DFT results

Cl4 Rb1 S1 Ta1 in C2, biaxially strained by +2% in the (010) plane, cell otherwise fixed; HSE06 hybrid DFT; calculated smallest direct gap 3.639 eV
Ag1 Cd1 Cu1 S4 Sn1 in I-4; r²SCAN+rVV10; energy of formation -0.5 eV/atom
Cd1 Se4 Sn1 Zn1 in I-4; MACE-MPA-0 (machine-learned potential); lowest optical phonon at the zone centre (negative if imaginary) 55.20 cm⁻¹
LiMgSb in P63mc; DFT (PBEsol); elastic Debye temperature 250.8 K
Ca4Si2Se7S in Pm, +1.6% biaxial strain in the (100) plane; DFT (PBEsol); energy relative to the unstrained cell 2.436 meV/atom; mean in-plane stress, positive in tension 0.966 GPa
C54 RuAl2; r2SCAN meta-GGA (remark: without LO-TO splitting); top optical phonon 476 cm-1
Ti2S3 in C2/m; DFT-LDA (remark: doubtful: it includes the strain energy of another functional's geometry); energy of formation -1.6 eV/atom
KSe in Immm; HSE06 hybrid DFT; calculated band gap 2.0 eV
SrAg2Te2 in P-3m1; PBEsol+SOC; calculated band gap 0.5 eV
InN in F-43m; vdW-DF3-opt2; volume 16 Å³/atom; vs observed: InN (P63mc): volume 15.39 Å³/atom (diffraction)
Ag1 Cu1 Ir1 in P4/nmm; DFT (PBEsol); energy of formation 0.3 eV/atom
Mn3HgS2Se2 in R3m; SevenNet-0 (machine-learned potential) (remark: not the ground state); energy of formation -0.4 eV/atom
ordered Hg0.25Zn0.75Se0.5Te0.5 in R3m, uniaxially strained by +1% along [1-100]; r2SCAN meta-GGA; lowest optical phonon at the zone centre (negative if imaginary) 19.54 cm⁻¹
pyrochlore scandium disilicate, ε_biax = -3% in the (111) plane; DD-RSH-CAM; calculated band gap 7.4 eV
Fe3 Ga1 in Immm, uniaxially strained by +2% along [010]; PET-OMat-S (machine-learned potential) (remark: without LO-TO splitting); top optical phonon 276 cm-1
Sc2 Ti1 Zn1 in P4/mmm; HSE06 hybrid DFT (remark: without LO-TO splitting); top optical phonon 235 cm-1